{"compound": "(110) B2 ruthenium monosilicide surface", "system": "16.5 Å film", "method": "DFT-LDA", "work function [eV]": 5.24}
{"compound": "stishovite (silicon(IV) oxide)", "space_group": "P4₂/mnm", "measured": "volume = 7.77 Å³/atom (300 K, diffraction)", "method": "GGA-PBEsol", "volume [Å³ per atom]": 8.0}
{"compound": "SnGeS3", "space_group": "P21/c", "system": "sheet, 1 layer", "measured": "bulk SnGeS3 (P21/c): band gap = 2.23 eV", "method": "HSE06 hybrid DFT", "theoretical band gap [eV]": 2.60}
{"compound": "K2SiF6", "system": "(110) film, about 12 Å thick", "method": "DFT-LDA", "ionization potential [eV]": 8.62}
{"compound": "GaVC₂", "space_group": "R3m", "system": "neutral vanadium on the Ga site, 28-atom cell", "method": "DFT-LDA", "net spin moment of the cell [μB]": 0.000, "largest spin moment on one atom [μB]": 0.000}
{"compound": "(111) nickel diarsenide surface", "space_group": "Fm3̄m", "system": "6.7 Å film", "method": "MACE-MPA-0 (machine-learned potential)", "surface energy [J/m²]": 0.34}
{"compound": "ScAlN2", "space_group": "R-3m", "system": "(10-10) surface, 3.5 Å film", "method": "PET-OMat-S+D3(BJ) (machine-learned potential)", "surface energy [J/m²]": 2.59}
{"compound": "(100) yttrium orthotantalate surface", "space_group": "P2₁", "system": "15.5 Å film", "measured": "bulk YTaO4 (C2/c): band gap = 5.0 eV (transmittance)", "method": "GGA-PBE", "theoretical smallest direct gap [eV]": 3.083}
{"compound": "MnFe₂", "space_group": "Fmmm", "method": "MEAM (force field)", "volume [Å³ per atom]": 11.9}
{"compound": "YCoGa₅", "space_group": "P4/mmm", "system": "Mn-on-Co substitution, 1 in 4", "method": "GGA-PBE", "lattice constant a [Å]": 4.239, "lattice constant c [Å]": 6.866, "mean distance from the doped site to its 8 nearest neighbours [Å]": 2.490, "change in volume per atom [%]": 0.813}
{"compound": "FePt₂Ni", "space_group": "Pmmm", "method": "EAM (force field)", "bulk modulus [GPa]": 212}
{"compound": "wurtzite ZnO", "space_group": "P63mc", "system": "(11-20) surface, 4.9 Å film", "measured": "bulk ZnO (P63mc): band gap = 3.2 eV (300 K)", "method": "HSE06@PBE", "theoretical band gap [eV]": 3.25}
{"compound": "ScNbSe₄", "space_group": "P2/m", "system": "2D slab, 1 layer", "method": "rVV10", "work function [eV]": 5.68}
{"compound": "Zn4S3O", "space_group": "P-43m", "method": "DFT-LDA", "remark": "doubtful: it includes the strain energy of another functional's geometry", "energy of mixing from ZnO and ZnS in the F-43m structure [meV/atom]": 73.69}
{"compound": "(010) TiWAl₄ surface", "space_group": "Amm2", "system": "3.9 Å film", "method": "PET-OMat-S (machine-learned potential)", "surface energy [J/m²]": 1.70}
{"compound": "InAlO₃", "space_group": "R3c", "method": "HSE06@PBE", "theoretical smallest direct gap [eV]": 4.084}